- NiFeMn in P3m1, trigonal: MACE-MPA-0 (machine-learned potential) (remark: without LO-TO splitting) highest phonon wavenumber at q = 0 (without LO–TO splitting) 225 1/cm
- full-Heusler MnNi2Sb: GGA-PBEsol electronic density of states near the Fermi level (within about 0.4 eV) 0.589 states/eV per atom, near-EF spin polarization -12.69 %, largest local magnetic moment (spin contribution) 3.570 μ_B
- Heusler MnNi2Sn in Fm-3m: GGA-PBE electronic density of states near the Fermi level (within about 0.2 eV) 0.656 states/eV per atom, ⟨vF⟩ 4.433 10⁵ m/s, near-EF spin polarization -28.61 %, largest local magnetic moment (spin contribution) 3.467 μ_B
- Ti3HfO8 in Immm, orthorhombic: GFN1-xTB (tight binding) theoretical band gap Eg 1.5 eV
- Bi2Te3, silicon-on-bismuth substitution (Si(Bi)) in a sheet, Si doping level: 7.14%: GGA-PBEsol E_vac − E_CBM 4.9 eV
- AlGaO3 in R3c, rhombohedral: GGA-PBEsol a-axis length 4.893 Å, unit-cell edge length c 13.21 Å, crystallographic density Dx 5.264 g/cm³, avg. NN distance rNN 1.886 Å, minimum interatomic distance 1.878 Å
- ZnMgTe2 in R3m, rhombohedral, silver-on-zinc substitution (Ag(Zn)) (site 1 of 2), substitution level 1/8: vdW-DF2 (remark: doubtful) total spin magnetic moment of the cell 0.486 μ_B, largest local magnetic moment (spin contribution) 0.094 μ_B
- WNb in Cmmm, orthorhombic: PET-OMAD-S (machine-learned potential) V/N 17 Å³ per atom
- Na5Cl3Br2 in C2/m, (001) surface, 12.8 Å film: GGA-PBEsol avg. NN distance rNN 2.764 Å, slab thickness between the outermost nuclei 11.81 Å, minimum interatomic distance 2.661 Å
- Hf2N2Se in P-3m1, trigonal, (10-11) slab, 5.6 Å slab: r²SCAN avg. NN distance rNN 2.150 Å, slab thickness between the outermost nuclei 4.142 Å, minimum interatomic distance 1.962 Å
- CrWTe4 in P-6m2, hexagonal, neutral tellurium self-interstitial (Te(i)), periodic cell with 24 atoms: rev-vdW-DF2 electronic density of states near the Fermi level (within about 0.4 eV) 0.322 states/eV per atom, near-EF spin polarization 14.50 %, total spin magnetic moment of the cell 1.985 μ_B, largest local magnetic moment (spin contribution) 2.123 μ_B
- WSiGe in Pmmn, orthorhombic, (010) slab, 16.1 Å slab: GGA-PBEsol theoretical band gap Eg 0.0 eV
- AlGaNAs in P3m1, trigonal: PET-OMat-S (machine-learned potential) V/N 17 Å³ per atom
- Nb2YLaO8 in C2, monoclinic, neutral niobium vacancy (V(Nb)) (site 2 of 2), periodic cell with 24 atoms: GGA-PBEsol total spin magnetic moment of the cell 1 μ_B, largest local magnetic moment (spin contribution) 0.268 μ_B
- Al5Mo in P6322, hexagonal, neutral hydrogen at an interstitial site (H(i)), Al-rich environment, 36 atoms per supercell: GGA-PBE ΔEf 0.6 eV
- Al2SiO5 in Cmcm, orthorhombic, (001) slab, 13.6 Å slab: GGA-PBEsol theoretical lowest direct band-gap energy E_dir 4.848 eV; vs lab value: bulk Al2SiO5 (Pnma): band gap = 9.1 eV (single crystal, XPS valence edge plus core-level electron energy loss onset)
- VTaO4 in Cmmm, orthorhombic: GGA-PBEsol V/N 11 Å³ per atom
- PdPtTe4 in P21/c, monoclinic: DFT-LDA (remark: doubtful: it includes the strain energy of another functional's geometry) heat of formation -0.2 eV per atom
- face-centered cubic K, neutral hydrogen at an interstitial site (H(i)), 27-site supercell, all Δμ = 0 relative to the elemental phases: PBE+D3(BJ) (remark: doubtful: it includes the strain energy of another functional's geometry) ΔEf -0.1 eV
- vacancy-ordered double perovskite PbCs2Cl6, (110) slab, 3.8 Å slab: HSE06@PBE theoretical lowest direct band-gap energy E_dir 2.913 eV
- rutile VO2 in P42/mnm: GGA-PBEsol V/N 10 Å³ per atom; vs lab value: volume = 9.77 Å³/atom (diffraction)
- C54 TiSi2 in Fddd: r²SCAN electronic density of states near the Fermi level (within about 0.4 eV) 0.325 states/eV per atom
- GaAl3Ag4Se4Te4 in C2, monoclinic: GGA-PBE CBM effective mass 0.10 mₑ
- AlInO3 in P63/mmc, hexagonal, (10-10) slab, 8.5 Å slab: GGA-PBEsol E_vac − E_CBM 4.4 eV
- Cu2As in P4/nmm, (001) surface, 17.8 Å film: LDA (VWN) electronic density of states near the Fermi level (within about 0.2 eV) 0.415 states/eV per atom
- cooperite (PtS), (101) slab, 12.2 Å slab: GGA-PBE ionization potential (IP) 5.4 eV
- hexagonal InGaO3 in P63/mmc, (10-10) surface, 5.8 Å film: PBE+D3(BJ) theoretical lowest direct band-gap energy E_dir 1.399 eV; vs lab value: bulk InGaO3 (β-Ga2O3 type, C2/m): band gap = 3.3 eV (approximate)
- hafnon (HfSiO4), (110) slab, 4.6 Å slab: GGA-PBEsol E_vac − E_CBM 3.6 eV
- CuPt-ordered AlInP2 in R3m, rhombohedral, (11-20) slab, 4.0 Å slab: HSE06@PBE E_vac − E_CBM 3.4 eV
- ZnMg3O4 in Pmm2, orthorhombic, nitrogen-on-oxygen substitution (N(O)) (site 3 of 4), substitution level 1/16: GGA-PBEsol theoretical largest eigenvalue gap in the neighborhood of the Fermi level 1.780 eV, theoretical energy gap between occupied and unoccupied states 0.000 eV
- SnSi2 in P3m1, trigonal, (11-20) slab, 4.1 Å layer with hydrogen surface passivation: PW91 E_vac − E_CBM 3.1 eV
- NiCuO4 in Imma, (110) surface, 4.0 Å film: r²SCAN (remark: doubtful: it includes the strain energy of another functional's geometry) surface energy σ 0.9 J m-2